Computed values

We ran sX-LDA on Mg₃BN₃ (magnesium boron nitride) in P6₃/m, #176 and found that its theoretical lowest direct band-gap energy E_dir is 3.409 eV.

We ran r2SCAN on a (100)-oriented ordered In₀.₅Al₀.₅S surface in I4/mcm, #140 (slab thickness = 7.8 Å) and found that its theoretical lowest direct band-gap energy E_dir is 0.318 eV.

We ran rev-vdW-DF2 on a (110)-oriented AuBaScTe₃ surface in P2₁/m, #11 (slab thickness = 11.5 Å) and found that its theoretical lowest direct band-gap energy E_dir is 0.897 eV.

We ran HISS+SOC on Sr₃As₂ (strontium arsenide) in Immm, #71 and found that its theoretical lowest direct band-gap energy E_dir is 0.950 eV.

When a (010)-oriented InPRb surface in C2/m, #12 (slab thickness = 6.2 Å) is calculated with r2SCAN, the theoretical lowest direct band-gap energy E_dir is 0.653 eV.

We ran HISS+SOC on a (100)-oriented BrCaI₂K surface in P2₁/m, #11 (slab thickness = 17.5 Å) and found that its theoretical lowest direct band-gap energy E_dir is 5.244 eV.

When Ba₂HfO₄ in I4/mmm, #139 is calculated with HSE06@PBE, the theoretical lowest direct band-gap energy E_dir is 5.176 eV.

We ran HSE06 on a (010)-oriented ordered CdSe₀.₆Te₀.₄ surface in R3m, #160 (slab thickness = 6.6 Å) and found that its theoretical lowest direct band-gap energy E_dir is 2.228 eV. When CdSe0.6Te0.4 (hexagonal, P63mc) is measured, the band gap is 1.55 eV (film, optical absorption).

When a 2D form of IrS₄Sn in P2/m, #10 (N = 2 layers) is calculated with optB88-vdW, the theoretical lowest direct band-gap energy E_dir is 0.596 eV.

We ran LDA on a (010)-oriented BeS₃Zn₂ surface in Imm2, #44 (slab thickness = 11.0 Å) (remark: doubtful: the result may owe much to the strain of another method's geometry) and found that its theoretical lowest direct band-gap energy E_dir is 2.676 eV.

We ran HISS on the (11-20) surface of SrHOBr in P63mc (4.1 Å film) and found that its theoretical lowest direct band-gap energy E_dir is 6.103 eV.

When the (100) surface of In3P2As in C2 (6.3 Å film) is calculated with GW (G₀W₀@r2SCAN), the theoretical lowest direct band-gap energy E_dir is 1.661 eV.

We ran TASK on a (11-20) film of RbBS2 (about 8 Å thick) and found that its theoretical lowest direct band-gap energy E_dir is 3.653 eV.

When a 2D form of I₆Li₂Se in R3̄, #148 (1L) is calculated with HSE06+D3, the theoretical lowest direct band-gap energy E_dir is 2.656 eV.

When a (010)-oriented Cs₂HPbSb surface in P2₁/m, #11 (slab thickness = 11.6 Å) is calculated with HISS (remark: doubtful: the gap is so narrow that the bands may be crossed or inverted), the theoretical lowest direct band-gap energy E_dir is 0.083 eV.

We ran r2SCAN on a (112̄0)-oriented RbScTe₂ surface in P6₃/mmc, #194 (slab thickness = 8.5 Å) and found that its theoretical lowest direct band-gap energy E_dir is 1.631 eV.